With PBEsol, we obtain for LaPdRuSn2 (I-4m2) (-0.8% axial strain in the [001] direction) a volume per atom of 21.8 Å³ per atom.

Calculations on Co5Cu3 (Fmm2) (biaxial ε_∥ = -1%, (010) plane) with PBEsol yield a density of states N(E) averaged over approximately E_F ± 0.2 eV of 0.967 states/eV per atom, a near-E_F spin polarization of -66.93 %, a largest local magnetic moment (spin contribution) of 1.575 μ_B and an average in-plane stress (tensile positive) of -4.335 GPa.

With PBE, we obtain for GaFeO3 (Pm-3m) a formation energy of -0.85 eV per atom.

With r2SCAN+D3(BJ), we obtain for antimony trisulfide (Sb2S3) (R-3m) (biaxial ε_∥ = +1.2%, (0001) plane) a volume per atom of 24.5 Å³ per atom. Experimentally, unstrained Sb2S3 (Pnma) has a volume of 24.37 Å³/atom (diffraction).

Calculations on Li2VSe2 (P-4m2) with PBEsol yield a magnetization M of 0.60 Bohr magnetons per atom.

With GFN1-xTB (tight binding), we obtain for In3Al2NP4 (R3m) a bulk modulus B_0 of 69 GPa.

Calculations on Al6C3O2 (R-3m) with PBE yield a calculated E_g of 0.00 eV.

Calculations on TaZr2NbSi4 (Pmmm) with PBE yield a formation energy of -0.40 eV per atom.